DFT results

Calculations on willemite-II Si$_3$N$_4$ ((111)-plane biaxial strain: +2.4%) with PBEsol yield a calculated smallest direct gap of 3.676 eV. When unstrained Si3N4 (cubic spinel, Fd-3m) is measured, the band gap is 4.8 eV (powder, soft X-ray absorption and emission spectroscopy).
With r²SCAN0, we obtain for LiHFePO5 [P-1] (spins alternating (001) planes) a calculated smallest direct gap of 5.084 eV and a largest spin moment on one atom of 4.366 μB.